Compound	Symmetry	Functional	Mean atomic volume [A^3/atom]	experiment
CaCrF6	R-3	r2SCAN+U	14	volume = 14.54 Å³/atom (diffraction)
triclinic Mg2Cr(PO4)2	P-1	r2SCAN+U	11	-
tetragonal Li2CrF6	P42/mnm	r2SCAN+U	10	Li2CrF6 (P21/c): volume = 10.38 Å³/atom (diffraction)
rhombohedral CsUS3	R-3	r2SCAN+rVV10	33	-
tetragonal SrCoIn5	P4/mmm	r2SCAN	24	-
MgFeOCl3	P21/m	r2SCAN+U+rVV10	20	-
cubic MoSI	F-43m	HSEsol	22	-
Cs3Pt3In	C2/m	PBE	36	-
orthorhombic Sm(SeO3)Cl	Pnma	r2SCAN+rVV10	19	-
cubic Cs2LiCo(CN)6	Fm-3m	r2SCAN	18	-
tetragonal KLaPd2O4	P4/mmm	r2SCAN	15	-
monoclinic LaSbO4 (lanthanum orthoantimonate)	P2/c	r2SCAN	14	-
cubic Rb2LiAlF6	Fm-3m	r2SCAN	13	-
orthorhombic BaAl2S4 (barium aluminum sulfide)	Ama2	r2SCAN	26	-
orthorhombic SbSeBr (antimony selenide bromide)	Pnma	optB86b-vdW	31	-
MnO2	P2/m	r2SCAN+U	10	MnO2 (P42/mnm): volume = 9.30 Å³/atom (diffraction)
MnBr2	P-1	r2SCAN+U+rVV10	26	-
triclinic CsVS2	P-1	r2SCAN+rVV10	30	-
rhombohedral Re3SbS3	R-3	r2SCAN	19	-
tetragonal Li3TlO2	P4/nmm	r2SCANh	11	-
CsCo2F7	P4/mmm	r2SCAN+U	15	-
monoclinic MnRuBr5	C2	r2SCAN+U+rVV10	28	-
monoclinic Cs3Ag4C16Cl7	Pm	r2SCAN+rVV10	18	-
TiRuOsSi	F-43m	r2SCAN	13	-
tetragonal CaRu2Si2	I4/mmm	r2SCAN	17	-
TbBeSi2	Cmcm	PBE	16	-
triclinic LiFeS2	P1	r2SCAN	20	-
Ba2Pa2O7	I4/mmm	r2SCAN	19	-
monoclinic ordered AgTe0.5S1.5	Cc	r2SCAN	24	volume = 22.90 Å³/atom (diffraction)
monoclinic Cs6AlSb3	P21/m	r2SCAN+rVV10	44	volume = 44.02 Å³/atom (diffraction)
orthorhombic MgB2O4 (magnesium metaborate)	Ama2	r2SCAN	8	-
hexagonal CsF (caesium fluoride)	P63/mmc	r2SCANh	27	CsF (Fm-3m): volume = 27.11 Å³/atom (diffraction)